Computed values

## In3GaSe4 (P3m1)
PET-OMat-S+D3(BJ) (machine-learned potential) results
formation energy: -0.5 eV per atom

## scacchite (MnCl2) (R-3m), sheet, 1 layer
rev-vdW-DF2 results
remark: not the ground state
formation energy: -1.1 eV per atom

## MgCdZnTe3 (P63mc, #186), (10-10)-oriented surface, 11.6 Å slab
DFT-PBEsol results
computed band gap: 1.6 eV

## Ti3HfCN3 (R3m, #160), neutral vacant titanium site (Va_Ti) (site 1 of 3), (0001) biaxial strain ε = +4.5%, 32-atom cell, relative to the pure elements
DFT (r2SCAN) results
formation energy: 3.1 eV

## Ta3ZrNb2Sn2 (Pmm2, #25)
DFT-PBEsol results
volume: 19 Å³ per atom

## fcc Rh, (0 0 1)-oriented surface, 5.7 Å slab
WC results
density of states within about 0.2 eV of the Fermi level: 1.587 states/eV per atom

## SnSi5 (I-4m2, #119)
DFT (LDA) results
remark: doubtful: it includes the strain energy of another functional's geometry
formation energy: 0.1 eV per atom

## Ge3Si2C (Cm)
DFT-PBEsol results
lattice constant a: 12.21 Å
lattice constant b: 3.620 Å
lattice constant c: 5.224 Å
density: 4.539 g/cm³
mean distance to the nearest neighbour: 2.102 Å
β of the conventional cell: 115.0 °

## WMoO6 (Pm), sheet, 1 layer
DFT-PBE results
computed band gap: 1.2 eV

## AlBiFe2O6 (R3), Pb substituting for Bi, 1 in 4
DFT-PBEsol results
lattice constant a: 5.169 Å
lattice constant c: 13.97 Å
mean distance from the doped site to its 6 nearest neighbours: 2.501 Å
change in volume per atom: -0.362 %

## orthorhombic Ag2SO4 (Fddd, #70), (0 0 1)-oriented surface, 6.1 Å slab
DFT-PBE results
surface energy: 0.3 J/m²

## GaB5P3As3 (P3m1, #156), boron-site lead (Pb_B) (site 3 of 5), 1 out of 15
DFT (r2SCAN) results
density of states within about 0.4 eV of the Fermi level: 0.083 states/eV per atom

## tetragonal WSi2, (0 0 1)-oriented surface, 3.9 Å slab
DFT-PBEsol results
work function: 4.5 eV
observed: WSi2 (I4/mmm): work function = 4.62 eV

## Hf3C2N (Immm, #71), (0 1 0)-oriented surface, 4.6 Å slab
DFT-PBEsol results
mean distance to the nearest neighbour: 2.199 Å
distance between the film's outermost nuclei: 2.323 Å
shortest distance between two atoms: 2.181 Å

## SrCaPBr (P4/mmm, #123), (1 1 0)-oriented surface, 9.2 Å slab
hybrid DFT (HSE06) results
electron affinity: 2.4 eV

## TiHfCN (R3m, #160), neutral vacant carbon site (Va_C), 28-atom supercell, referenced to the pure elements
PET-OMat-S (machine-learned potential) results
formation energy: 1.5 eV

## PdTa2S3Te2Se, free-standing 2D crystal
DFT-PBE results
formation energy: -0.6 eV per atom

## W2S5O (I4/mmm, #139)
DFT-PBEsol results
formation energy: -0.3 eV per atom

## HfZrTi2O8 (Cm, #8), neutral vacant titanium site (Va_Ti) (site 1 of 2), 36-atom supercell, referenced to the pure elements
DFT (r2SCAN) results
formation energy: 16.8 eV

## NaZnP (P4/nmm), (100) surface, 8.0 Å film
PBE+D3 results
surface energy: 0.9 J/m²

## β-V2O5
HSEsol results
computed smallest direct gap: 3.140 eV
observed: V2O5 (Pmmn): smallest direct gap = 2.3 eV (powder, diffuse reflectance)

## α-cristobalite SiO2, (0 0 1)-oriented surface, 7.0 Å slab
DFT-PBEsol results
computed band gap: 3.5 eV
observed: bulk SiO2 (amorphous, fused silica): band gap = 9.0 eV (298 K)

## Si4Ge2As3P3, free-standing 2D crystal
rSCAN results
remark: doubtful
ionization potential: 5.8 eV

## MgCdGe2As4 (I-4, #82)
DFT (LDA) results
shear modulus (Hill average): 27.04 GPa
Young's modulus (Hill average): 70.80 GPa
highest zone-centre vibration of the computed cell: 302.4 cm⁻¹
energy of mixing from CdGeAs2 and MgGeAs2 in the I-42d structure: -0.772 meV/atom
Poisson's ratio (Hill average): 0.309
longitudinal speed of sound in a polycrystal: 4.464 km/s

## NiCuAl5 (R3m)
DFT-PBE results
density of states within about 0.4 eV of the Fermi level: 0.388 states/eV per atom

## frankdicksonite (BaF2), (1 1 1)-oriented surface, 3.6 Å slab
DFT (LDA) results
electron affinity: 1.7 eV

## Pb5SSe4 (Immm, #71), (0 1 0)-oriented surface, 6.2 Å slab
DFT-PBE results
surface energy: 0.1 J/m²

## BiSb3SeTe5 (Cm, #8), neutral native antimony interstitial (Sb_i), 30-atom supercell, referenced to the pure elements
vdW-DF-C09 results
remark: doubtful: it includes the strain energy of another functional's geometry
formation energy: 2.6 eV

## MgCd2Cl6 (P-31m), sheet, 1 layer
HSE06@PBE results
computed smallest direct gap: 5.604 eV

## MgPd6Au (P4/mmm), Ni substituting for Pd (next to 4 Au and 8 Pd), 1 in 24
PET-OMat-S (machine-learned potential) results
substitution energy: 0.4 eV

## Ru4CoNiAl6 (Cmmm, #65), (0 1 0)-oriented surface, 12.4 Å slab
DFT (r2SCAN) results
net magnetic moment: 0.1 μB per atom

## TiS2 (Pca21), (010) surface, 11.8 Å film
DFT (r2SCAN) results
surface energy: 0.4 J/m²